Simulation summary

[HSE06] PbO, ultrathin sheet: computed band gap Eg = 3.52 eV
[HSE06@PBE] Cs2SnCdI6 in P4/m, -0.75% biaxial strain in the (100) plane: computed band gap Eg = 1.11 eV
[LDA] ordered TiW0.5Mo0.5Si2 in No. 6, biaxial ε∥ = +2%, (001) plane: computed band gap Eg = 0.00 eV
[revTPSS] ordered ZrGe0.5Si0.5O4 in No. 44: computed band gap Eg = 2.33 eV
[HSE06@PBE] SnSiO4 in Pmmm, at 20 GPa: computed band gap Eg = 4.66 eV
[LDA] NiP in No. 63: computed band gap Eg = 0.00 eV
[HSE06@PBE] rock-salt NaF, biaxial ε∥ = -2%, (001) plane: computed band gap Eg = 8.93 eV; vs observed: unstrained NaF (Fm-3m): band gap 11.5 eV
[PBE+U] LiFeC2O6 in R32: computed band gap Eg = 1.62 eV
[PBEsol] SiGe7 in P-43m, +2% biaxial strain in the (110) plane, other dimensions held: computed band gap Eg = 0.00 eV
[PBEsol] Al2InGaO6 in P-6m2: computed band gap Eg = 1.80 eV
[HSE06] Sc2O2Se in I4/mmm, at 10 GPa: computed band gap Eg = 2.03 eV
[HSE06@PBE] ordered AlSe0.75S0.25 in No. 8, using the Ga4Se3S cell parameters: computed band gap Eg = 1.76 eV
[GLLB-SC] ordered Mg0.5Zn0.5Se in No. 156: computed band gap Eg = 2.78 eV
[HSE06@PBE] LiCaP in No. 189, biaxial ε∥ = +2%, (0001) plane: computed band gap Eg = 2.36 eV
[HSE06@PBE] Cs2Sn2Cl3I3 in Pmmm (remark: doubtful: the step to a band edge, which was taken from another method's bands, may not hold here): computed band gap Eg = 0.84 eV
[HSE03] cubic AlP: computed band gap Eg = 2.16 eV; vs observed: band gap 2.43 eV